First-principles data

Compound & Space group & System & Functional & Remark & Highest Γ-point phonon frequency [1/cm] & observed \\
\hline
Cu3Au-type Pt3Ti & - & - & PET-OMat-S (machine-learned potential) & without LO-TO splitting & 168 & - \\
TaNb5AsP5 & Imm2 & - & MACE-MPA-0 (machine-learned potential) & without LO-TO splitting & 306 & - \\
TiGeS2Se2 & C2/m & constrained to the SiGeS2Se2 lattice & r²SCAN+rVV10 & without LO-TO splitting & 391 & - \\
IrCsO2 & P-3m1 & - & optB86b-vdW & without LO-TO splitting & 469 & - \\
CuAu-ordered AlCuSe2 & P-4m2 & under uniaxial strain of +1.6% in the [110] direction & rVV10 & without LO-TO splitting & 352 & - \\
Sn2GeSi5 & P3m1 & +1.6% biaxial strain in the (0001) plane, other dimensions held & PET-OMat-S (machine-learned potential) & without LO-TO splitting & 435 & - \\
Lu4Ba3O9 & R3 & -1.2% (10-10) biaxial strain & DFT-PBEsol & without LO-TO splitting & 685 & - \\
N3SO2F & Cc & at p = 1 GPa & rVV10 & without LO-TO splitting & 2171 & - \\
HgAg2SiS2Se2 & Fmm2 & - & PET-OMat-S (machine-learned potential) & without LO-TO splitting & 460 & - \\
CoRu2Mo & P4/mmm & - & PET-OMat-S (machine-learned potential) & without LO-TO splitting & 191 & - \\
Te & P3121 & +1% uniaxial strain along [0001] & hybrid DFT (HSE06) & without LO-TO splitting & 155 & unstrained Te (P3121): highest zone-centre phonon 141.2 cm⁻¹ (powder, Raman) \\
CdK4As2 & R-3m & - & PET-OMAD-S (machine-learned potential) & without LO-TO splitting & 259 & - \\
NaLi2BrI2 & I4/mmm & - & DFT-PBEsol & without LO-TO splitting & 179 & - \\
NaO2Cl & C2/c & +1% uniaxial strain along [001] & DFT (r2SCAN) & without LO-TO splitting & 840 & - \\
CaO4 & P2/m & - & DFT (LDA) & without LO-TO splitting & 1406 & - \\
ScAgCd2 & Fm-3m & -0.8% biaxial strain in the (111) plane & hybrid DFT (HSE06) & without LO-TO splitting & 214 & - \\
ordered HgSn0.5Si0.5Bi2 & I-4 & - & DFT (LDA) & without LO-TO splitting & 283 & - \\
Rb2AcLaSe4 & P2/m & on the lattice of K2AcLaSe4 & DFT-PBEsol & without LO-TO splitting & 159 & - \\
PtCoSi & F-43m & - & MACE-MPA-0 (machine-learned potential) & without LO-TO splitting & 329 & - \\
Sc3InN4 & Pm-3m & - & DFT (r2SCAN) & without LO-TO splitting & 544 & - \\
ZnPt4Ge2 & P4/mmm & - & PET-OMat-S (machine-learned potential) & without LO-TO splitting & 232 & - \\
AlSc3O6 & R-3 & - & DFT-PBEsol & without LO-TO splitting & 693 & - \\
CdBeGe2As4 & I-4 & under uniaxial strain of -2% in the [001] direction & PET-OMat-S (machine-learned potential) & without LO-TO splitting & 469 & - \\
HgNa2Rb2As2 & R-3m & - & PET-MAD-S 1.6 (machine-learned potential) & without LO-TO splitting & 240 & - \\